First-principles data

ordered Mg0.5Zn0.5Se (#160) by PET-MAD-S 1.6 (machine-learned potential) -> C44 18.74 GPa
cristobalite-type boron phosphate, +0.75% biaxial strain in the (001) plane by r2SCAN -> εzz (z normal to the (001) plane) -0.423 %
BiSbSnTe4, 2D form by HSE06@PBE -> calculated minimum direct band gap 1.051 eV
CGe7Si8 (#216) by PBEsol -> atomic volume 19.8 Å^3/atom
trigonal selenium by r2SCAN -> atomic volume 29.0 Å^3/atom; vs expt.: volume 26.10 Å³/atom (diffraction)
MoSe8Sn3 (#164) by LDA -> density of states within about 0.4 eV of the Fermi energy 0.392 states/eV per atom
ordered WS1.5Se0.5 (#164) by rev-vdW-DF2 -> volumetric mass density 8.050 g/cm3, ⟨dNN⟩ 2.439 Å, a-axis length 3.203 Å, cell parameter along the c axis 25.20 Å
Mg2TiGeO6 (R3), +1% biaxial strain in the (0001) plane by PBE -> E(ε) − E(0) 2.302 meV atom⁻¹, average in-plane stress (σxx + σyy)/2 (tensile > 0) 3.862 GPa